formula  symmetry  system  functional  atomic volume [Å^3/atom]  observed
B2 NiAl  -  under an applied pressure of 4.5 GPa  MACE-MPA-0 (machine-learned potential)  12  NiAl (Pm-3m) at ambient pressure: volume 11.96 Å³/atom (diffraction)
CsCl-type PdAl  -  under an applied pressure of 10 GPa  revPBE  14  -
2H-CuInO₂  -  -  PBEsol  14  CuInO2 (R-3m): volume 13.60 Å³/atom (diffraction)
ZrO2  P42/nmc  at 3 GPa  r2SCAN  11  ZrO2 (P42/nmc) at ambient pressure: volume 11.13 Å³/atom (diffraction)
SrCd  Pm3̄m  -  MACE-MPA-0 (machine-learned potential)  34  volume 32.07 Å³/atom (diffraction)
AlB₅P₆  Amm2  -  GFN1-xTB (tight binding)  18  -
KLaHf2O6  P4/mmm  -  PBE+rVV10L  14  -
RuFe₂Ni  P4/mmm  uniaxial strain ε = +3% along [001]  PBEsol  12  -
InGa3O6  R3  +2.4% uniaxial strain along [0001]  GFN1-xTB (tight binding)  11  -
BeY₂P₂S  P6̄m2  -  PBE  25  -
Ge₂Ti₂Te₅  P3̄m1  uniaxial strain ε = +2% along [112̄0]  rev-vdW-DF2  26  -
SnSiO₄  C222₁  -  r2SCAN  16  -
NaCuO  I4/mmm  -  PBE  16  volume 15.27 Å³/atom (diffraction)
CaCu5-type YCu5  P6/mmm  -  MACE-MPA-0 (machine-learned potential)  15  volume 14.81 Å³/atom (diffraction)
ZnSiN₂  R3m  -  PBE  11  -
Mn₂SiMoO₇  Cm  -  PET-OMat-S (machine-learned potential)  13  -
FeCoB2  Pmn21  -  SevenNet-0 (machine-learned potential)  8  -
Mg₂SnSiN₄  I4̄  uniaxial strain ε = +0.8% along [001]  PET-OMAD-S+D3(BJ) (machine-learned potential)  12  -
CdSnSTe  R3m  -  LDA  25  -
alpha-BeCl₂  -  (100)-plane biaxial strain: +1%  rVV10  22  unstrained BeCl2 (Ibam): volume 22.58 Å³/atom (diffraction)
Mo4S5Se3  Cm  -3.6% biaxial strain in the (100) plane  PBE+D3(BJ)  17  -
wurtzite AlN  -  (0001)-plane biaxial strain: +1.5%  MEAM (force field)  11  unstrained AlN (P63mc): volume 10.43 Å³/atom (diffraction)
InGa₅Al₂N₈  P4̄2m  -  GFN1-xTB (tight binding)  13  -
2H-GaP  -  uniaxial strain ε = +1.6% along [112̄0]  GFN1-xTB (tight binding)  23  unstrained GaP (F-43m): volume 20.24 Å³/atom (diffraction)